Calculated properties

DFT (r2SCAN) predicts that scandium(III) selenide (Fddd) (+1.5% uniaxial strain parallel to [001]) has an average volume per atom of 24.5 Å³/atom.

DFT (PBEsol) gives Y4AuAsSe2 (Cmmm) an average volume per atom of 23.7 Å³/atom.

rVV10 gives C4H12F4O2Se2Sn2 (P-1) (+1.2% uniaxial strain along [100]) an average volume per atom of 12.0 Å³/atom.

MACE-MPA-0 (machine-learned potential) gives CrWTiHf2N5 (Imm2) an average volume per atom of 10.4 Å³/atom.

DFT (r2SCAN) gives RbLi2BrCl2 (Immm) (-0.8% uniaxial strain along [010]) an average volume per atom of 24.5 Å³/atom.

PET-MAD-S 1.6 (machine-learned potential) gives Ag2Pt2Ga (Immm) an average volume per atom of 17.6 Å³/atom.

DFT (PBEsol) predicts that HgBiSb (C2/m) has an average volume per atom of 29.5 Å³/atom.

SevenNet-l3i5 (machine-learned potential) gives RuCoNi2Si8 (R-3m) (external pressure of 6 GPa) an average volume per atom of 13.1 Å³/atom.

r2SCAN+D3(BJ) gives Pt5PdTe12 (C2/m) an average volume per atom of 26.0 Å³/atom.

DFT (r2SCAN) predicts that SrCa2Al4O9 (R32) has an average volume per atom of 10.6 Å³/atom.

EAM (force field) predicts that Cu5Al4 (I4/mmm) (-3% uniaxial strain parallel to [100]) has an average volume per atom of 12.5 Å³/atom.

DFT (r2SCAN) predicts that Co3IrGe4 (C2/m) has an average volume per atom of 13.8 Å³/atom.

DFT (PBEsol) gives zirconium dioxide (Pbca) an average volume per atom of 13.2 Å³/atom. When ZrO2 (P21/c) is measured, the volume is 11.70 Å³/atom (diffraction).

r2SCAN+rVV10 gives Sr2MnBr6 (R-3) an average volume per atom of 31.9 Å³/atom.

DFT (r2SCAN) predicts that MgCu2F8 (I422) has an average volume per atom of 11.3 Å³/atom.

DFT (PBEsol) predicts that Fe4SnC2Se (P-6m2) has an average volume per atom of 11.4 Å³/atom.

r2SCAN+rVV10+SOC predicts that Sn4H8N2S2 (C2/c) has an average volume per atom of 16.3 Å³/atom.

PET-OMat-S (machine-learned potential) predicts that VIr3 (Pm-3m) has an average volume per atom of 14.1 Å³/atom. Measurements on VIr3 (Pm-3m) find a volume of 13.83 Å³/atom (diffraction).

DFT (PBEsol) predicts that Sr2Cu2O5 (Pbam) (-2.4% uniaxial strain along [100]) has an average volume per atom of 12.0 Å³/atom.

DFT (r2SCAN) predicts that Ga2SbAs (P-6m2) has an average volume per atom of 21.6 Å³/atom.

DFT (PBEsol) gives YZn2O6 (P-31m) an average volume per atom of 11.8 Å³/atom.

BLYP predicts that CaYB2S6 (R-3) has an average volume per atom of 24.1 Å³/atom.

rev-vdW-DF2 gives WOBr4 (I4) an average volume per atom of 26.2 Å³/atom.

DFT (r2SCAN) predicts that Ni2SiGe (Fm-3m) (external pressure of 12 GPa) has an average volume per atom of 11.1 Å³/atom.